Calculations on neutral Ge on the Sn site (Ge<sub>Sn</sub>) (site 2 of 2) in Ge<sub>2</sub>N<sub>4</sub>Sn in Pm, monoclinic (28-atom simulation cell) with PBEsol yield a theoretical widest DOS gap near the Fermi level E<sub>F</sub> of 0.912 eV and a theoretical energy of the lowest unoccupied state relative to the highest occupied state of 0.912 eV.

With HSE06@PBE, we obtain for ordered YTa<sub>0.5</sub>Nb<sub>0.5</sub>O<sub>4</sub> in C2, monoclinic a theoretical widest DOS gap near the Fermi level E<sub>F</sub> of 5.682 eV and a theoretical energy of the lowest unoccupied state relative to the highest occupied state of 5.682 eV.

With HSE03, we obtain for Ba<sub>4</sub>Nb<sub>2</sub>O<sub>9</sub> in P6<sub>3</sub>/m, hexagonal a theoretical widest DOS gap near the Fermi level E<sub>F</sub> of 4.890 eV and a theoretical energy of the lowest unoccupied state relative to the highest occupied state of 4.890 eV.

Measurements on undoped Ba2As2Se5 (monoclinic Ba2As2Se5 type, P21) find a band gap of 1.45 eV (powder, diffuse reflectance). Calculations on a neutral As vacancy (site 1 of 4) in Ba2As2Se5 in P21 (36-atom cell) with PBE (remark: doubtful: the moment doesn't fit the electron count, so bands are partly filled on this k-mesh) yield a theoretical widest DOS gap near the Fermi level E<sub>F</sub> of 0.365 eV and a theoretical energy of the lowest unoccupied state relative to the highest occupied state of 0.000 eV.

Calculations on neutral Sn on the Ge site (Sn<sub>Ge</sub>) (site 6 of 6) in Ge<sub>6</sub>Si<sub>5</sub>Sn in P3m1, trigonal (36-atom simulation cell) with HSE06 yield a theoretical widest DOS gap near the Fermi level E<sub>F</sub> of 0.442 eV and a theoretical energy of the lowest unoccupied state relative to the highest occupied state of 0.442 eV.

As measured, CdGa2Se4 (I-4) has a band gap of 2.43 eV. Calculations on defect chalcopyrite CdGa2Se4 in I-4 with r²SCAN yield a theoretical widest DOS gap near the Fermi level E<sub>F</sub> of 1.953 eV and a theoretical energy of the lowest unoccupied state relative to the highest occupied state of 1.953 eV.

Calculations on Cd<sub>2</sub>MgSe<sub>3</sub> in P2<sub>1</sub>, monoclinic with mBJ yield a theoretical widest DOS gap near the Fermi level E<sub>F</sub> of 2.506 eV and a theoretical energy of the lowest unoccupied state relative to the highest occupied state of 2.506 eV.

Calculations on GeLi<sub>6</sub>MoO<sub>8</sub> in P2, monoclinic with HSE06@PBE yield a theoretical widest DOS gap near the Fermi level E<sub>F</sub> of 4.185 eV and a theoretical energy of the lowest unoccupied state relative to the highest occupied state of 4.185 eV.